Calculated properties

We ran PBE0@PBE on ZnO (zinc oxide) (+2% strain along the [0001] axis, no transverse cell relaxation) and found that its calculated band-gap energy is 3.08 eV. Measurements on unstrained ZnO (P63mc) find a band gap of 3.2 eV (bulk).
We ran MACE-MPA-0+D3(BJ) (machine-learned potential) on InGaS2 (space group P-6m2) and found that its volume per atom is 24.1 Å³/atom.
When LiI (space group P63mc) is calculated with PBEsol, the static relative permittivity is 5.0. Experiment gives LiI (Fm-3m) a static permittivity of 16.85.
When WMo2Si6 (space group #21) (-4.5% strain along the [010] axis, no transverse cell relaxation) is calculated with PBEsol (remark: without LO-TO splitting), the highest Γ-point phonon frequency is 465 cm^-1.
When H4NF Ih (under biaxial strain of +0.5% in the (0001) plane) is calculated with PET-OMat-S (machine-learned potential), the volume per atom is 10.3 Å³/atom. Experiment gives unstrained H4NF (P63mc) a volume of 10.17 Å³/atom (diffraction).
When CdZnS2 (space group #160) is calculated with Stillinger-Weber (force field), the lowest optical phonon frequency at Γ (imaginary shown as negative) is 98.45 cm^-1.
We ran GFN1-xTB (tight binding) on zinc-blende indium nitride (uniaxially strained by +1.5% along [110]) and found that its lowest optical phonon frequency at Γ (imaginary shown as negative) is 420.2 cm^-1.
When ScIn3O6 (space group #148) is calculated with PBE (remark: doubtful), the hole effective mass (harmonic mean over directions) is 2.342 m_e.
When Cs2Rb2Cl3Br (space group #99) (under biaxial strain of +1.6% in the (100) plane, other dimensions fixed) is calculated with r²SCAN, the relative permittivity εr (electronic contribution, averaged over directions) is 2.553.
We ran r2SCAN+D3(BJ)-ATM on Al2O3 (space group Pna21) and found that its conduction-band effective mass is 0.39 m_e.
We ran PBE on Na (sodium) (space group #229) and found that its compression modulus is 8 GPa. Experiment gives Na (Im-3m) a bulk modulus of 6.8 GPa (bcc, 298 K).
When CuNbO3 (space group #167) is calculated with RPBE (remark: doubtful), the hole effective mass (harmonic mean over directions) is 2.353 m_e.